First-principles data

CsK3O5Sb2 (Cm) / r²SCAN / volume 22.7 Å³/atom
GdSb (Fm-3m) / r2SCAN+rVV10 / volume 30.3 Å³/atom [expt.: volume = 30.04 Å³/atom (diffraction)]
Cl2Fr2HgI2 (P2_1/m) / r2SCAN+rVV10 / volume 42.0 Å³/atom
Ca3In2Pt2 (Pbcm) / r²SCAN / volume 24.7 Å³/atom